Simulation summary

## Mg5ZnO6 (R32)
LDA (VWN) results
calculated band gap E_g: 2.75 eV

## Nb6BiSb (Pm-3)
HSEsol results
calculated band gap E_g: 0.00 eV

## RbSbTe2 (R3m)
OFR2 results
calculated band gap E_g: 0.76 eV

## BaSrCa2O8 (C2/m)
DD-PBE0+SOC results
calculated band gap E_g: 5.82 eV

## cadmium selenate (CdSeO4) (Pmn21)
hybrid DFT (HSE06) results
calculated band gap E_g: 4.20 eV

## YGe3 (Cmcm)
HSE03 results
calculated band gap E_g: 0.00 eV

## PdAuIn (Imma), at the lattice parameters of NiAuIn
rVV10 results
calculated band gap E_g: 0.00 eV

## Hf3SnO8 (I-42m)
hybrid DFT (HSE06) results
calculated band gap E_g: 5.49 eV

## NaAgPtF6 (P312)
M06-SX results
calculated band gap E_g: 4.46 eV

## PdCoO2 delafossite, under an applied pressure of 2.5 GPa
DFT (r2SCAN) results
calculated band gap E_g: 0.00 eV
measured: PdCoO2 (R-3m) at ambient pressure: band gap 0 eV (a metal, no gap)

## InGa3Te2Se2 (R3m)
DD-r2SCANH+SOC results
calculated band gap E_g: 0.94 eV

## Cs4AuCuAs2 (C2/m), under an applied pressure of 4 GPa
GLLB-SC results
calculated band gap E_g: 1.91 eV

## GaAlB2Sb4 (Pmm2), +3% biaxial strain in the (001) plane
hybrid DFT (HSE06) results
calculated band gap E_g: 0.47 eV

## HfV3B8 (P6/mmm)
LDA+SOC results
calculated band gap E_g: 0.00 eV

## In2ZrF6 (P-3m1), (0001) plane strained biaxially by -2.4%
rVV10 results
calculated band gap E_g: 3.35 eV

## MoIr (P4/mmm), at the lattice parameters of VIr
SCAN results
calculated band gap E_g: 0.00 eV
measured: unstrained MoIr (Pmma): band gap 0 eV (a metal, no gap)

## ordered Al0.5Ga0.5N (P-4m2), superlattice with 4/4 periodicity
DFT (r2SCAN) results
calculated band gap E_g: 2.93 eV

## cubic spinel germanium(IV) nitride, ε_[001] = -1%, uniaxial
WC results
calculated band gap E_g: 2.02 eV

## BSeF (Amm2)
MGGAC results
calculated band gap E_g: 3.18 eV

## beryllium hydride (BeH2) (I-42d), ε_[100] = -3.6%, uniaxial
GW (G₀W₀@HSE06) results
calculated band gap E_g: 7.65 eV

## ordered ZnS0.2Te0.8 (R3m)
hybrid DFT (HSE06) results
calculated band gap E_g: 1.44 eV

## YScCuAg (F-43m)
hybrid DFT (HSE06) results
calculated band gap E_g: 0.00 eV

## BaCaSnBi (Pmmm)
PBEsol+D3 results
calculated band gap E_g: 0.00 eV

## La2Co4Ge3As (Amm2)
PBEsol+DMFT results
calculated band gap E_g: 0.00 eV

## palladium ditelluride (PdTe2) (Pnnm)
hybrid DFT (HSE06) results
remark: doubtful: it relaxed to a cell whose proportions differ from the given one's by over 8%
calculated band gap E_g: 0.00 eV
measured: PdTe2 (P-3m1): band gap 0 eV (a metal, no gap)

## Cd2ThS4 (Cmmm), at the lattice parameters of Ca2ThS4
hybrid DFT (HSE06) results
calculated band gap E_g: 1.11 eV

## BeCd2Te3 (P3m1)
DD-r2SCANH+SOC results
calculated band gap E_g: 1.94 eV

## CdHgZnS3 (P3m1)
hybrid DFT (HSE06) results
calculated band gap E_g: 1.55 eV

## WSi2C3 (Imm2)
hybrid DFT (HSE06) results
calculated band gap E_g: 0.00 eV

## LaCo2SbAs (Fmm2)
HSE12s results
remark: doubtful: it relaxed to a cell whose proportions differ from the given one's by over 8%
calculated band gap E_g: 0.00 eV

## Zn2HgAsI3 (Pm), +2.4% biaxial strain in the (010) plane, other dimensions held
DFT-PBEsol results
calculated band gap E_g: 0.65 eV

## Hf4Ge3C (Pm-3m)
DFT-PBEsol results
calculated band gap E_g: 0.00 eV